Simulation summary

| Crystal | Space group | Case | Theory | Remark | Result | measured |
|---|---|---|---|---|---|---|
| Ir₂NiAu₂ | R3̄m | - | r2SCAN | without LO-TO splitting | highest-frequency Γ mode without LO–TO splitting 222 cm-1 | - |
| W₂O₂I₅Br₃ | P1 | - | r2SCAN | - | me* 0.38 m0 | - |
| Ni₂SnSb | P6̄m2 | - | optB86b-vdW | - | electronic DOS in a window of about ±0.4 eV centered on the Fermi energy 0.488 states/eV per atom | - |
| ScTiRh | P6̄2m | - | r2SCAN | - | electronic DOS in a window of about ±0.2 eV centered on the Fermi energy 1.150 states/eV per atom | - |
| Ca₅Se₄Te | Immm | - | r2SCAN | - | crystal density 3.902 g/cm³; average nearest-neighbor distance 2.970 angstrom; a-axis lattice constant 4.253 angstrom; lattice constant b 6.044 angstrom; c 21.32 angstrom; average distance from the Ca site to its 6 nearest neighbors 3.016 angstrom | - |
| TaVWSi₆ | Fmm2 | - | PET-MAD-S 1.6 (machine-learned potential) | - | heat of formation -0.35 eV/atom | - |
| HfIrCu | Cmcm | +0.8% biaxial strain in the (010) plane | PET-OMat-S (machine-learned potential) | without LO-TO splitting | highest-frequency Γ mode without LO–TO splitting 230 cm-1 | - |
| BaCo2GeP | I4mm | - | MACE-MPA-0 (machine-learned potential) | - | lowest zone-centre optic mode frequency (negative when imaginary) 89.47 cm-1 | - |
| Hf₂TaC₃ | I4/mmm | - | r2SCAN | - | phonon-induced electrical resistivity parallel to the basal plane at 300 K 18.55 micro-ohm cm; phonon-limited resistivity along the c axis at 300 K 13.58 micro-ohm cm; λep 0.498; mean free path le of conduction electrons at 300 K 8.771 nm | - |
| LiCaZrAu | F-43m | - | r2SCAN | - | crystal density 6.516 g/cm³; average nearest-neighbor distance 3.027 angstrom; a-axis lattice constant 6.991 angstrom; average distance from the Ca site to its 8 nearest neighbors 3.027 angstrom | - |
| rock-salt titanium monocarbide | - | - | PBEsol | - | volume per atom 9.9 Å3/atom | volume 10.13 Å³/atom (diffraction) |
| InZrF₅ | Imm2 | - | PBEsol | - | heat of formation -3.10 eV/atom | - |